Within HSE06, Cu3K2RbCl6 (C2/m, no. 12) is found to have a calculated E_gap of 4.76 eV.
Mo7Ti (P4/mmm, no. 123) (-2% biaxial strain in the (001) plane) was studied in PET-OMat-S (machine-learned potential) (remark: without LO-TO splitting), where its ω_max(Γ) equals 297 cm^-1.
Within r²SCAN, LaB2C2 (I4/mcm, no. 140) is found to have a formation enthalpy of -0.57 eV atom⁻¹.
Fe2AsPTe2 (P-1, no. 2) was studied in PBEsol (remark: doubtful), where its directionally averaged hole effective mass (harmonic mean) equals 1.696 m_e.
Cd2Pd2MgBa (P-3m1, no. 164) was studied in PET-OMAD-S (machine-learned potential), where its lowest Γ-point phonon frequency excluding acoustic modes (imaginary reported as negative) equals 30.10 cm^-1.
Within PBEsol, RhSn2 (I4/mcm) (+2% biaxial strain in the (001) plane) is found to have a density of states N(E) averaged over approximately EF ± 0.2 eV of 0.393 states/eV per atom and a mean in-plane stress σ∥ (positive = tensile) of 4.636 GPa.
Pt5NiTi (P4/mmm, no. 123) was studied in EAM (force field), where its V/N equals 15.2 Å3/atom.
α-PbO2-type GeO2 (Pbcn) was studied in HSE06, where its calculated E_gap equals 4.06 eV. Experiment gives GeO2 (rutile, P42/mnm) a band gap of 4.68 eV (10 K, optical absorption).
Within r²SCAN, HfZrGe2O8 (I-4m2) (+1.5% biaxial strain in the (100) plane) is found to have an elastic strain energy of 7.793 meV/atom and a mean in-plane stress σ∥ (positive = tensile) of 6.915 GPa.
Within evGW@r²SCAN, SiC (Pnnm) is found to have a calculated direct gap Eg,dir of 2.746 eV. Experimentally, SiC (3C, F-43m) has a smallest direct gap of 6.0 eV (298 K).
PdIr2Zr (P4/mmm, no. 123) was studied in HSE06, where its bulk elastic modulus equals 261 GPa.
GaAg2NaCl6 (R3, no. 146) was studied in r²SCAN, where its electron effective mass m* equals 0.43 m_e.
Within r²SCAN, Mo2NbSi6 (C222, no. 21) (+1% biaxial strain in the (001) plane) is found to have a unit-cell parameter a of 4.730 Å, a b of 8.134 Å, a lattice parameter c of 6.507 Å, a theoretical density of 6.013 g/cm³, a mean nearest-neighbour distance of 2.543 Å and a distance from niobium to the closest atom in its first coordination shell of 2.587 Å.
TiCrNaS4 (Cm, no. 8) (at 10 GPa) was studied in PBEsol (remark: without LO-TO splitting), where its ω_max(Γ) equals 440 cm^-1.
Ba2Ga3Al (Cm) was studied in PBEsol+D3(BJ), where its density of states N(E) averaged over approximately EF ± 0.2 eV equals 0.500 states/eV per atom.
Within evGW@r²SCAN, SnGeO4 (Cmmm, no. 65) is found to have a calculated direct gap Eg,dir of 3.719 eV.
Within PET-OMat-S (machine-learned potential), Al7Pt (Fm-3m, no. 225) is found to have a V/N of 15.6 Å3/atom.
Within WC, InPO4 (I-4, no. 82) is found to have a V/N of 15.9 Å3/atom. When InPO4 (Cmcm) is measured, the volume is 11.75 Å³/atom (diffraction).
ZnInGaTe2Se2 (C2) was studied in N12, where its polycrystalline longitudinal elastic wave velocity vl equals 3.238 km s⁻¹, its transverse elastic wave velocity in the polycrystal equals 1.851 km s⁻¹ and its Debye temperature (elastic) equals 199.8 K.
Within r²SCAN+D3(BJ), NaRbGe2H6 (Pm, no. 6) is found to have a directionally averaged hole effective mass (harmonic mean) of 1.069 m_e.
Within PBEsol, BiSrBS4 (C2/m, no. 12) (+2.4% biaxial strain in the (100) plane) is found to have a lowest Γ-point phonon frequency excluding acoustic modes (imaginary reported as negative) of -38.90 cm^-1, an average high-frequency dielectric constant of 7.477 and a long-wavelength refractive index n∞ averaged over polarisation directions of 2.735.
Within r²SCAN, Al3Cu2Ba (P6/mmm, no. 191) is found to have a phonon-limited in-plane resistivity ρab at 300 K of 21.14 uOhm cm, a phonon-induced electrical resistivity in the c direction at 300 K of 12.65 uOhm cm, an electron-phonon coupling constant λ of 0.359 and an electronic MFP λe (T = 300 K) of 9.628 nm.
Within r²SCAN, SnGe (Pmna) (+1% uniaxial strain along [010]) (remark: without LO-TO splitting) is found to have an ω_max(Γ) of 263 cm^-1.
Within TM, alpha-Sn (Fd-3m) is found to have a V/N of 34.3 Å3/atom. In experiments on Sn (Fd-3m), the volume is 34.19 Å³/atom (diffraction).